First-principles data

r2SCAN+rVV10 gives InNd5Te4 in I4/m a formation energy of -1.51 eV per atom. rev-vdW-DF2 gives MoS2 in P-6m2 a formation energy of -0.96 eV per atom. As measured, MoS2 (P63/mmc) has a formation enthalpy of -65.8 kcal/mol (298 K). HSE06 predicts that CsCuMgS2 in Cmme has a formation energy of -1.18 eV per atom. r²SCAN predicts that CdK4As2 in R-3m has a formation energy of -0.56 eV per atom. B3LYP predicts that Zr8PtPb7O24 in P1 has a formation energy of -2.63 eV per atom. r²SCAN gives La5Sb3 in P63/mcm a formation energy of -1.18 eV per atom. Measurements on it find a formation enthalpy of -853.7 kJ/mol, or -1.106 eV/atom (300 K, direct-reaction isoperibol calorimetry). HSE06 gives Zn2CdS3 in Cc a formation energy of -0.90 eV per atom. r²SCAN predicts that Ti2HfC3 in Immm has a formation energy of -0.97 eV per atom. r2SCANh gives AgCu23Ta8Se32 in P-42m a formation energy of -0.65 eV per atom. r²SCAN gives La2MgRuO6 in R-3 a formation energy of -2.87 eV per atom. r2SCAN+rVV10 predicts that VAs in P63/mmc has a formation energy of -0.68 eV per atom. r²SCAN predicts that AsS2 in C2/m has a formation energy of -0.07 eV per atom.